DFT results

Within MACE-MPA-0 (machine-learned potential), SbRuO3 [Pm-3m, #221] is found to have a K0 of 200 GPa.
Within SOGGA, WTa3B4 [Pm, #6] (remark: doubtful: it includes the strain energy of another functional's geometry) is found to have a configurational energy (Cm ordering taken as zero) of -0.163 meV per atom.
Mo2Ti [Fd-3m, #227] was studied in PBEsol, where its volume equals 16.5 A^3/atom.
Within r2SCAN+rVV10, C4Cl4S3 [P-1, #2] is found to have a volume of 20.4 A^3/atom. When C4Cl4S3 (P-1) is measured, the volume is 21.18 Å³/atom (180 K, diffraction).
Within PBEsol, pyrochlore Sc2Si2O7 (+6.75% shear, axes [001] and [110]) is found to have a strain energy of 18.41 meV per atom and a shearing stress of 9.536 GPa.
Within HSE06, CaSeO3 [P21/c, #14] is found to have a calculated smallest direct gap of 6.051 eV.
Within AM05, RuLiCs2C6N6 [Fm-3m, #225] is found to have a D(E) averaged from about 0.4 eV below to about 0.4 eV above EF of 0.358 states/eV per atom, a near-EF spin polarization of -35.58 % and a largest atomic spin magnetic moment of 0.566 μ_B.
ordered BeS0.2Te0.8 [Imm2, #44] was studied in PET-OMat-S+D3(BJ) (machine-learned potential), where its Voigt–Reuss–Hill shear modulus equals 44.57 GPa, its E_Hill equals 109.2 GPa, its Hill-averaged Poisson ratio equals 0.225, its longitudinal sound speed in the polycrystalline material equals 5.072 km s⁻¹, its polycrystalline shear wave velocity equals 3.022 km s⁻¹ and its Debye temperature from elastic constants equals 367.0 K.
rambergite (MnS) (under an applied pressure of 6 GPa) was studied in PBEsol (remark: not the ground state), where its D(E) averaged from about 0.2 eV below to about 0.2 eV above EF equals 0.712 states/eV per atom, its average Fermi velocity equals 2.707 10⁵ m/s and its largest atomic spin magnetic moment equals 0.000 μ_B. Experimentally, MnS (wurtzite, P63mc) at ambient pressure has an ordered moment of 5 μB (for Mn).
Within SevenNet-0 (machine-learned potential), Ir7Sn [Fm-3m] (remark: without LO-TO splitting) is found to have a highest phonon wavenumber at q = 0 (without LO–TO splitting) of 138 1/cm.
CsCl-type SrTe [Pm-3m, #221] (under an applied pressure of 3 GPa) was studied in r2SCAN, where its electron effective mass equals 0.37 m₀.
C4Cl6Ge2O4Ru [P21/c, #14] (under an applied pressure of 1 GPa) was studied in rVV10, where its volume equals 20.1 A^3/atom. Measurements on C4Cl6Ge2O4Ru (P21/c) at ambient pressure find a volume of 22.58 Å³/atom (diffraction).
Within r2SCAN-L, PbCaLi2Cl6 [R3, #146] (-3% [0001] uniaxial strain) (remark: doubtful) is found to have a hole effective mass (harmonic mean over directions) of 2.854 m₀.
Within PBEsol, VNbAl2O8 [Pmma, #51] ((001) plane strained biaxially by +1.2%) (remark: doubtful) is found to have an electron effective mass of 3.88 m₀.
Ba5Si [P4/mmm, #123] was studied in PBEsol, where its D(E) averaged from about 0.2 eV below to about 0.2 eV above EF equals 1.387 states/eV per atom, its Voigt–Reuss–Hill shear modulus equals 6.67 GPa, its E_Hill equals 16.85 GPa, its elastic modulus C11 equals 26.55 GPa, its elastic modulus C12 equals 9.09 GPa and its elastic modulus C13 equals 6.23 GPa.
PbFe7 [I4/mmm, #139] was studied in PBEsol, where its ΔEf equals 0.21 eV atom⁻¹.
Within r2SCAN, Ca2Pt2GaSn3 [Cm] is found to have an a of 10.82 Å, a b lattice parameter of 4.384 Å, a lattice constant c of 7.379 Å, a density of 8.501 g/cc, a mean nearest-neighbour distance of 2.783 Å and a ∠(a, c) of the conventional cell of 90.17 deg.
Within PBEsol, CoPt4Fe5 [Pmmm, #47] is found to have a D(E) averaged from about 0.2 eV below to about 0.2 eV above EF of 0.783 states/eV per atom, a near-EF spin polarization of -47.31 % and a largest atomic spin magnetic moment of 2.852 μ_B.
Within r2SCAN, BiCuTe2 [I-42d, #122] is found to have a density of 6.469 g/cc, a mean nearest-neighbour distance of 2.704 Å, an a of 6.566 Å, a lattice constant c of 12.57 Å and an average Bi-site bond length (4 nearest neighbors) of 3.062 Å.
LaCoC2 [P4/nmm] was studied in r2SCAN, where its D(E) averaged from about 0.2 eV below to about 0.2 eV above EF equals 0.224 states/eV per atom.
PbSi4 [Imm2, #44] (lattice parameters set to SnSi4 values) was studied in PET-OMAD-S (machine-learned potential), where its K0 equals 79 GPa.
Within PBEsol, Na2Nb2Se3S [P3m1] is found to have an electron effective mass of 0.52 m₀.
NbRbCl6 [C2/m, #12] was studied in PBEsol (remark: doubtful: it relaxed to a cell whose proportions differ from the given one's by over 8%), where its ΔEf equals -1.55 eV atom⁻¹.
Within PET-OMat-S (machine-learned potential), CuSiO3 [R-3, #148] is found to have a volume of 9.2 A^3/atom.